DFT results

Compound, Symmetry, System, Method, Remark, Result, experiment
monoclinic Rb2ThCl2I4, C2/m, -, HSE, -, calculated largest energy gap near the Fermi level 4.231 eV; calculated electronic gap between occupied and empty levels 4.231 eV, -
Mg2FeTaO6, R3, "Cl substituting for O (site 1 of 2), 4.17% Cl", HSE, not the ground state, calculated largest energy gap near the Fermi level 1.501 eV; calculated electronic gap between occupied and empty levels 0.851 eV; total spin moment ms of the cell 19 Bohr magnetons; maximum spin magnetic moment on a single atom 4.139 Bohr magnetons, -
InGa6Sb7, Cm, -, HSE, -, calculated largest energy gap near the Fermi level 0.444 eV; calculated electronic gap between occupied and empty levels 0.444 eV, -
MnSnS4, -, ultrathin sheet, N12-SX, -, calculated largest energy gap near the Fermi level 1.015 eV; calculated electronic gap between occupied and empty levels 1.015 eV; maximum spin magnetic moment on a single atom 2.958 Bohr magnetons, -
Rb2PdCl4F2, C2/m, "K substituting for Rb, 1 in 8", HSE12, -, calculated largest energy gap near the Fermi level 3.057 eV; calculated electronic gap between occupied and empty levels 3.057 eV, -
CaIrO3-type magnesium metasilicate, -, "Ge replacing Si, 1 out of 6", DD-r2SCANH, -, calculated largest energy gap near the Fermi level 8.157 eV; calculated electronic gap between occupied and empty levels 8.157 eV, "undoped MgSiO3 (enstatite, Pbca): band gap = 8.8 eV (300 K, normal-incidence specular reflectance)"
CsMgBr3, P63/mmc, "neutral Cs vacancy, 30-atom cell", GAM, -, calculated largest energy gap near the Fermi level 3.850 eV; calculated electronic gap between occupied and empty levels 0.000 eV, -
orthorhombic Li2FeBr4, Cmmm, "In replacing Fe, 1 out of 4", HSE, doubtful, calculated largest energy gap near the Fermi level 2.253 eV, -
Cs3CuF6, P-1, "Cl substituting for F (site 3 of 3), 1 in 18", PBE0, -, calculated largest energy gap near the Fermi level 3.961 eV; calculated electronic gap between occupied and empty levels 3.841 eV; total spin moment ms of the cell 6 Bohr magnetons; maximum spin magnetic moment on a single atom 1.210 Bohr magnetons, -
titanite-type CaGe2O5, C2/c, "As substituting for Ge (6-fold site), 1 in 8", HSE, -, calculated largest energy gap near the Fermi level 3.188 eV; calculated electronic gap between occupied and empty levels 0.000 eV, -
AlBAs2, P-4m2, "Se substituting for As (next to 2 Al and 2 B), 1 in 16", r2SCAN+D3(BJ)-ATM+SOC, -, calculated largest energy gap near the Fermi level 0.566 eV; calculated electronic gap between occupied and empty levels 0.000 eV, -
tetragonal CsNiC2N2Cl, I4/mmm, "Cu replacing Ni (next to 4 C), 1 out of 4", DD-r2SCANH, doubtful, calculated largest energy gap near the Fermi level 4.073 eV; calculated electronic gap between occupied and empty levels 4.073 eV; total spin moment ms of the cell 5 Bohr magnetons, -
tetragonal Hg2SiS4, I-4, "Al replacing Hg (site 2 of 2), 1 out of 10", HSE, -, calculated largest energy gap near the Fermi level 2.193 eV; calculated electronic gap between occupied and empty levels 0.000 eV, -
monoclinic SrH4O2Cl2, C2/c, -, RS-DDH, -, calculated largest energy gap near the Fermi level 8.343 eV; calculated electronic gap between occupied and empty levels 8.343 eV, -
tetragonal barium zirconate (BaZrO3), I4/mcm, "Si replacing O (4-fold site), 1 out of 24", GGA-PBEsol, -, calculated largest energy gap near the Fermi level 1.354 eV; calculated electronic gap between occupied and empty levels 0.424 eV, "undoped BaZrO3 (Pm-3m): band gap = 5.1 eV (powder, UV-vis diffuse reflectance)"
CaSnO3, R-3, "Se substituting for Sn, 1 in 6", r²SCAN, -, calculated largest energy gap near the Fermi level 2.815 eV; calculated electronic gap between occupied and empty levels 2.815 eV, "undoped CaSnO3 (R-3): band gap = 4.4 eV (powder, optical absorption)"
tetragonal Zn5In2S8, I-4m2, "Cd replacing Zn (site 2 of 2), 1 out of 10", vdW-DF3-opt1, -, calculated largest energy gap near the Fermi level 1.302 eV; calculated electronic gap between occupied and empty levels 1.302 eV, undoped Zn5In2S8 (hexagonal): band gap = 2.84 eV
BaYCuTe3, Cmcm, "Br substituting for Te (6-fold site), 1 in 18", HSE, -, calculated largest energy gap near the Fermi level 1.202 eV; calculated electronic gap between occupied and empty levels 0.000 eV, -
monoclinic InSbF6, C2/m, -, PBE0, -, calculated largest energy gap near the Fermi level 4.864 eV; calculated electronic gap between occupied and empty levels 4.864 eV, -
monoclinic MgSnP2O8, C2/m, -, HSE, -, calculated largest energy gap near the Fermi level 4.941 eV; calculated electronic gap between occupied and empty levels 4.941 eV, -
monoclinic germanium diselenide (GeSe2), C2/m, -, HSE06+D3(BJ), -, calculated largest energy gap near the Fermi level 1.590 eV; calculated electronic gap between occupied and empty levels 1.590 eV, GeSe2 (P21/c): band gap = 2.74 eV (at an unstated temperature)
stannite Cu2CdSiTe4, I-42m, -, GGA-PBEsol, -, calculated largest energy gap near the Fermi level 0.385 eV; calculated electronic gap between occupied and empty levels 0.385 eV, -
tetragonal zinc phosphide, -, "vanadium replacing Zn (site 3 of 3), 1 out of 24", r²SCAN, -, calculated largest energy gap near the Fermi level 0.226 eV; calculated electronic gap between occupied and empty levels 0.226 eV, "undoped Zn3P2 (tetragonal, P42/nmc): band gap = 1.5 eV (direct)"
rhombohedral aluminum carbide, -, "Na replacing Al (1-fold site), dopant: Na, 2.78%", HSE, -, calculated largest energy gap near the Fermi level 1.443 eV; calculated electronic gap between occupied and empty levels 0.000 eV; maximum spin magnetic moment on a single atom 0.385 Bohr magnetons, "undoped Al4C3 (R-3m): band gap = 2.3 eV (single crystal, optical absorption)"